DFT results

- β-HgS: PBEsol bulk elastic modulus 60 GPa; vs experimental value: HgS (P3221): bulk modulus 19.4 GPa (powder, high-pressure X-ray diffraction to 20 GPa)
- monoclinic Hf4SSe6Te (Pm, #6): PET-MAD-S 1.6+D3(BJ) (machine-learned potential) bulk elastic modulus 32 GPa
- hexagonal InN (P63/mmc, #194): PBEsol bulk elastic modulus 166 GPa; vs experimental value: InN (P63mc): bulk modulus 126 GPa (powder)
- rhombohedral CrNbCN (R3m, #160): PET-OMat-S (machine-learned potential) bulk elastic modulus 256 GPa
- tetragonal ordered Ge0.75Si0.25 (P-4m2, #115): PBEsol bulk elastic modulus 75 GPa
- hexagonal CdTe (P6422, #181): PBEsol bulk elastic modulus 47 GPa; vs experimental value: CdTe (zincblende, F-43m): bulk modulus 42 GPa (powder, high-pressure XRD)
- tetragonal Li2PdH4 (I4/mmm, #139): PBE bulk elastic modulus 27 GPa
- cubic perovskite SrZrO3: MACE-MPA-0+D3(BJ) (machine-learned potential) bulk elastic modulus 162 GPa; vs experimental value: SrZrO3 (Pnma): bulk modulus 157 GPa (powder, quoted from McKnight et al. and Knight and Bull)
- trigonal PtCoAl (P3m1, #156): PET-OMat-S (machine-learned potential) bulk elastic modulus 165 GPa
- Cd4Si3GeN8 (P1): SevenNet-0+D3(BJ) (machine-learned potential) bulk elastic modulus 176 GPa
- monoclinic Ta3MoSi4 (Pm, #6): PET-OMat-S (machine-learned potential) bulk elastic modulus 205 GPa
- Ta3Sn (Pm-3n): r2SCAN bulk elastic modulus 191 GPa